Calculated properties

When IrRh2Te3S6 (space group C2/m, no. 12) is calculated with LDA (remark: doubtful: it includes the strain energy of another functional's geometry), the E_form is -0.51 eV/atom.
We ran PBEsol on the potassium gold oxide KAuO2 (space group Cmcm, no. 63) and found that its volume is 19.2 A^3/atom. In experiments on KAuO2 (Pmmm), the volume is 15.75 Å³/atom (diffraction).
When the lead tin selenide PbSnSe2 (space group P4/mmm, no. 123) is calculated with HSE06, the E_form is -0.50 eV/atom.
When chalcopyrite ZnSiP2 is calculated with rMS-RPBEl, the E_form is -0.30 eV/atom. When it is measured, the formation enthalpy is -123.9 kJ/mol, or -0.321 eV/atom.
When Ba2HgAsSb (space group P21/m, no. 11) is calculated with r2SCAN, the a is 8.123 Å, the b-axis length is 4.766 Å, the c lattice constant is 10.00 Å, the calculated density is 6.008 g/cm³, the mean nearest-neighbour (NN) spacing is 2.873 Å and the conventional unit-cell parameter β is 106.5 deg.
We ran LDA on CsRbCaBr4 (space group I4mm) (remark: without LO-TO splitting) and found that its highest-frequency Γ mode without LO–TO splitting is 261 1/cm.
We ran vdW-DF3-opt1 on Al3PAs2 (space group I-4m2) (at 2 GPa) and found that its volume is 21.6 A^3/atom.
We ran PBEsol+DMFT on La2Cr2O3Te2 (space group I4/mmm, no. 139) (remark: not the ground state) and found that its largest persistent d-electron local moment in the paramagnet is 3.841 μ_B and its maximum equal-time d-shell moment is 3.926 μ_B.
When the vanadium titanium oxide V4TiO8 (space group C2/m, no. 12) is calculated with MACE-MPA-0 (machine-learned potential) (remark: not the ground state; without LO-TO splitting), the highest-frequency Γ mode without LO–TO splitting is 623 1/cm.
When Be2ZnHgS4 (space group P-42m) is calculated with rSCAN (remark: doubtful: it includes the strain energy of another functional's geometry), the E_form is -0.87 eV/atom.
We ran SevenNet-l3i5 (machine-learned potential) on intermetallic Sc3Ir2In3 (space group P-62m, no. 189) and found that its bulk elastic modulus is 94 GPa.
We ran r2SCAN on chalcopyrite MgGeP2 and found that its bulk elastic modulus is 72 GPa.